PbSnBr6 (P312); rev-vdW-DF2; volume 35.6 Å³/atom
O6 Sn1 Sr2 Ti1 (No. 123), pressurized to 4 GPa; LDA; change in volume -2.038 %
cubic SrSnO3 (Pm-3m); GGA-PBEsol; volume 13.3 Å³/atom; vs expt.: SrSnO3 (Pnma): volume = 13.13 Å³/atom (diffraction)
ordered Ca0.5Sr0.5O2 (No. 97), -1.5% [001] uniaxial strain; vdW-DF2; energy relative to the unstrained cell 2.448 meV/atom; uniaxial stress, positive in tension -3.267 GPa
GaNbO4 (P21/c); GGA-PBEsol (remark: doubtful); mean electron effective mass 1.21 m_e
As1 F1 Mg1 Zn1 (No. 187); PET-MAD-S 1.6+D3(BJ) (machine-learned potential); volume 18.3 Å³/atom
Nb1 O5 Ta1 (No. 6), -0.75% [100] uniaxial strain; GLLB-SC (remark: doubtful); mean electron effective mass 0.73 m_e
Ni1 Pd1 Zn2 (No. 47), [100], [001] shear strain component = +3.6%; GGA-PBE (remark: without LO-TO splitting); highest zone-center phonon frequency 222 cm-1
C2 Cd1 Mg1 Sc6 (No. 225), (001) in-plane biaxial strain of +3%, no out-of-plane cell relaxation; optB88-vdW; density of states within about 0.2 eV of the Fermi level 1.274 states/eV per atom
Ba2 Hf1 O6 Pb1 (No. 123), +1.2% [001] uniaxial strain; r2SCAN+SOC; volume 15.2 Å³/atom
Nb1 S2 (No. 166); LDA (VWN); density of states within about 0.2 eV of the Fermi level 0.587 states/eV per atom; mean Fermi velocity 4.402 10⁵ m/s
ordered W0.5Mo0.5Te2, sheet; HSE06@PBE; theoretical band gap 1.69 eV
ordered WS1.25Se0.75 (No. 156), (0001) biaxial strain, ε = -2%; GFN1-xTB (tight binding); energy relative to the unstrained cell 10.37 meV/atom; mean in-plane stress, positive in tension -4.866 GPa
CrTaS2Se2 (P3m1); r2SCAN+rVV10; formation energy -0.78 eV/atom
Al2 Ga5 In1 P8 (No. 8); PET-MAD-S 1.6 (machine-learned potential); formation energy -0.54 eV/atom
B1 In1 N1 P1 (No. 38); r2SCAN+rVV10; volume 16.9 Å³/atom
ordered Sn0.75Si0.25C (No. 215), (001) biaxial strain, ε = +1.6%; GW (G0W0@PBE); theoretical smallest direct gap 2.124 eV
NbWTe4 (P-6m2), -1% biaxial strain in the (0001) plane; GGA-PBEsol; density of states within about 0.2 eV of the Fermi level 0.620 states/eV per atom
cubic perovskite BaTiO3; PET-OMat-S+D3(BJ) (machine-learned potential) (remark: without LO-TO splitting); highest zone-center phonon frequency 464 cm-1; vs expt.: BaTiO3 (tetragonal perovskite, P4mm): highest zone-centre phonon = 520 cm⁻¹ (powder, 300 K, Raman spectroscopy)
NaBi2 (Fd-3m); LDA; volume 33.0 Å³/atom
Ge2 Si1 Sn3 (No. 8); GGA-PBEsol; formation energy 0.08 eV/atom
La3Rh6Co2B6 (Fmmm); GGA-PBE; lattice constant a 5.490 Å; lattice constant b 9.863 Å; lattice constant c 17.01 Å
Ag1 O6 Sb1 Ti2 (No. 146), (0001) biaxial strain, ε = -2.25%; GGA-PBE; mean electron effective mass 1.23 m_e
ordered Si0.5Ge0.5 (No. 156); LDA; volume 20.9 Å³/atom
double perovskite MgPb2TeO6 (No. 225), (001) biaxial strain, ε = -0.75%; r²SCAN (remark: doubtful); hole mass (harmonic mean over directions) 0.684 m_e
CoZnOS (P3m1), -1.2% biaxial strain in the (0001) plane; GGA-PBEsol; strain normal to the (0001) plane 0.885 %
cuprite Cu2O; HSE03; theoretical band gap 1.83 eV; vs expt.: band gap = 2.0 eV (bulk)
YRe2SiC (Cmcm), +1% biaxial strain in the (001) plane; GGA-PBE; density of states within about 0.2 eV of the Fermi level 0.458 states/eV per atom; energy relative to the unstrained cell 2.550 meV/atom; mean in-plane stress, positive in tension 2.967 GPa
Cu1 Ga2 In1 O4 (No. 187); PET-OMAD-S (machine-learned potential); volume 11.8 Å³/atom
Ag1 I1 (No. 216), (001) in-plane biaxial strain of +3%, no out-of-plane cell relaxation; GFN1-xTB (tight binding); theoretical smallest direct gap 2.650 eV; vs expt.: unstrained Ag1 I1 (zincblende, F-43m): band gap = 2.8 eV
MnO (R-3m); r²SCAN; largest spin moment on one atom 4.430 μB; vs expt.: ordered moment = 4.7 μB (NaCl type, rhombohedrally distorted, for Mn)
TiNbC2 (R-3m), +5.4% shear strain between [1-100] and [11-20]; PET-OMAD-S (machine-learned potential); energy relative to the unstrained cell 14.96 meV/atom; shear stress 8.829 GPa